Simulation summary

LDA gives a two-dimensional crystal of lithium gallium iodide LiGaI4 (remark: doubtful) an average nearest-neighbor distance ⟨d_NN⟩ of 2.744 Å.

PBEsol gives chalcopyrite InAgSe2 ((001) plane strained biaxially by -2%) a (001) out-of-plane strain of 2.979 %.

r2SCAN+rVV10 gives a two-dimensional crystal of PtTiSTe3 (-1.5% in-plane biaxial strain) an electronic density of states near the Fermi level (within about 0.2 eV) of 0.243 states/eV per atom.

PET-OMAD-S (machine-learned potential) gives monoclinic ordered Hf0.5Zr0.5O2 (space group #7) ((001) plane strained biaxially by -2.4%) a lowest q = 0 optical phonon frequency ν_opt (minus sign if imaginary) of 130.5 cm⁻¹.

LDA+U gives tetragonal magnesium titanium oxide MgTiO3 (space group #99) an electron band mass of 0.54 m0.

r2SCAN predicts that hexagonal Ta4C3Si (space group #194) has a volume of 12.4 Å³/atom.

PET-MAD-S 1.6 (machine-learned potential) gives tetragonal Ta-W compound TaW6 (space group #139) a C44 of 114.3 GPa.

GW (G₀W₀@PBE) gives trigonal ordered Sc0.25Al0.75N (space group #156) (cell parameters taken from GaAl3N4) a computed direct band gap of 4.414 eV.

PET-OMAD-S (machine-learned potential) gives zinc-blende ZnSe (space group F-43m) a volume of 22.4 Å³/atom. In experiments on it, the volume is 22.55 Å³/atom (diffraction).

LDA gives trigonal gallium aluminum arsenide Ga2AlAs3 (space group #156) (cell parameters taken from Ga2AlP3) an electron band mass of 0.35 m0.

PBE+SOC predicts that rhombohedral In-Sn compound In5Sn (space group #155) ((0001) plane strained biaxially by -1%) has a computed band gap E_g of 0.00 eV.

LDA gives β-Si3N4 (initially P63/m) a volume of 10.3 Å³/atom. In the lab, it shows a volume of 10.39 Å³/atom (200 K, diffraction).

PBE gives rhombohedral Ir-Cu-Al compound Ir3Cu3Al2 (space group #166) a crystallographic density D_x of 12.27 g/cm3, an average nearest-neighbor distance ⟨d_NN⟩ of 2.543 Å, a length of lattice vector a of 4.330 Å, a lattice parameter c of 20.54 Å and an average Ir-site bond length (first coordination sphere) of 2.760 Å.

PBE gives tetragonal lanthanum iron aluminum oxide La2FeAlO6 (space group #123) (under 20 GPa) a relative volume change of -8.449 %.

PBEsol predicts that rhombohedral ordered K0.5Li0.5BiO3 (space group #155) (ε_[1-100] = -3%, uniaxial) has a strain energy of 5.556 meV atom⁻¹ and a σ_uniaxial (tensile > 0) of -4.214 GPa.

rVV10 gives hexagonal palladium selenide PdSe2 (space group #194) an electronic density of states near the Fermi level (within about 0.2 eV) of 0.606 states/eV per atom and an energy relative to the Pbca phase of 229.2 meV atom⁻¹.